LaAgZnAs2 (11-20) surface (space group P3m1), t_film = 8.6 Å by PBE+D3(BJ) → electron affinity 3.1 eV
Cd2AsPSe6, Se_{Cd}× (site 2 of 2) in a sheet, periodic cell with 30 atoms by HSE06@PBE (remark: doubtful) → IP 6.1 eV
WIrO4 (space group Cmmm) by PBEsol (remark: without LO-TO splitting) → highest-frequency Γ mode without LO–TO splitting 749 1/cm
Pb2Sn4Se3Te3 (110) surface (space group P2/m), t_film = 3.8 Å by r2SCAN (remark: doubtful: it includes the strain energy of another functional's geometry) → surface formation energy 0.4 J m-2
Hf4Se3S5 (space group Cm) by PBE+D3(BJ) → volume per atom 23 Å^3/atom
Y3Al2 (100) surface (space group P4_2/mnm), t_film = 12.4 Å by r2SCAN (remark: doubtful: it includes the strain energy of another functional's geometry) → surface formation energy 1.3 J m-2
Rb2KAuO (space group P4/mmm) by MACE-MPA-0 (machine-learned potential) → bulk modulus B0 15 GPa
Sn2Sb2Te5 (space group R3m), Mg_{Sb} (site 1 of 2), x_Mg = 25% by r²SCAN+rVV10 → length of lattice vector a 4.296 Å, c 54.44 Å, mean distance between the dopant and its 6 nearest neighbours 2.968 Å, relative change in volume per atom -2.719 %
TaRu3 (space group Pm-3m) by PBEsol → volume per atom 14 Å^3/atom
monoclinic MoTe2, free-standing 2D crystal, 2L by r²SCAN+D3(BJ) → mean nearest-neighbour distance 2.733 Å, separation of the outermost nuclei along the surface normal 11.20 Å, mean interlayer distance 7.102 Å
W2MoS5Se, Bi_{S} (site 4 of 5) in a sheet, 1 in every 15 substituted by WC (remark: doubtful) → IP 5.7 eV
Cs4SnPbCl12 (space group P4/mmm) by PBE+D3 (remark: doubtful: it includes the strain energy of another functional's geometry) → ΔHf -1.6 eV atom⁻¹
CdI2-type SnSe2, free-standing 2D crystal, 2L by PBE+D3(BJ) → electron affinity 5.3 eV; vs experimental value: SnSe2 (P-3m1): electron affinity 5.18 eV (n-type)
LaScTa2O8 (space group Cm), neutral O vacancy (site 6 of 8), 24-atom cell by WC → calculated width of the largest electronic gap close to EF 2.363 eV, calculated electronic gap between occupied and empty levels 0.627 eV
CuAl3 (010) surface (space group C2/m), t_film = 6.9 Å by PBEsol → calculated band-gap energy 0.0 eV
NbSSe (space group P-3m1), Cl_{Se}, 1 in every 8 substituted by optB86b-vdW → electronic density of states near the Fermi level (within about 0.4 eV) 0.619 states/eV per atom
Nb2CSn MAX phase by BLYP → electronic density of states near the Fermi level (within about 0.4 eV) 0.499 states/eV per atom
HfTi2VO8 (space group Pm), Va_{O}× (site 6 of 8), 24-atom simulation cell, with respect to the elemental phases by r2SCAN → formation energy E_f 6.1 eV
InAlAsSb (110) surface (space group P222_1), t_film = 13.1 Å by HSE06@PBE → calculated band-gap energy 1.3 eV
HfSnPtSe6 (space group P3m1), neutral Hf-on-Pt antisite, 36-atom cell, from the pure elements by PBE (remark: doubtful: it includes the strain energy of another functional's geometry) → formation energy E_f -1.8 eV
PtSn4 (001) surface (space group Ccce), t_film = 9.8 Å by WC → calculated band-gap energy 0.0 eV; vs experimental value: bulk PtSn4 (orthorhombic PtSn4 type, Ccce): band gap 0 eV (metallic, no gap)
Ni2Cu3 (space group R-3m) by MEAM (force field) → volume per atom 11 Å^3/atom
w-AlN (11-20) surface, t_film = 4.7 Å by HSE06@PBE → electron affinity 3.0 eV; vs experimental value: AlN (P63mc): electron affinity 1.9 eV
In5GaTe4Se2, free-standing 2D crystal by SCAN (remark: doubtful: it includes the strain energy of another functional's geometry) → mixing energy relative to isostructural In5GaSe6 and In5GaTe6 sheets 3.276 meV/atom
AlInGa2O6 (space group Cm) by PBEsol → CBM effective mass 0.24 m_e
B2PN (space group P-4m2), O_{N}, 1 in every 8 substituted by PBEsol (remark: doubtful) → total magnetization of the cell 0.094 μ_B, largest atomic spin magnetic moment 0.005 μ_B
SnSb2Te4 (space group R-3m), free-standing 2D crystal, 2L by r²SCAN+rVV10 → mean nearest-neighbour distance 3.059 Å, separation of the outermost nuclei along the surface normal 25.20 Å, mean interlayer distance 14.12 Å
Hf3GeO8 (space group P-43m), Vac_{Hf}×, 24-atom simulation cell, with respect to the elemental phases by PBE → formation energy E_f 16.5 eV
ordered Ge0.5Si0.5O2 (space group Pmn2_1) by r2SCAN → volume per atom 9 Å^3/atom
CdZnV2O7 (space group C2) by PBE → mean nearest-neighbour (NN) distance of vanadium for a coordination number of 4 1.727 Å
zinc-blende SnC, B_{Sn}, x_B = 6.25% by PBE → length of lattice vector a 5.001 Å, mean distance between the dopant and its 4 nearest neighbours 1.783 Å, relative change in volume per atom -4.512 %
rutile GeO2 (110) surface (space group P4_2/mnm), t_film = 15.9 Å by LDA (remark: doubtful: it includes the strain energy of another functional's geometry) → surface formation energy 1.3 J m-2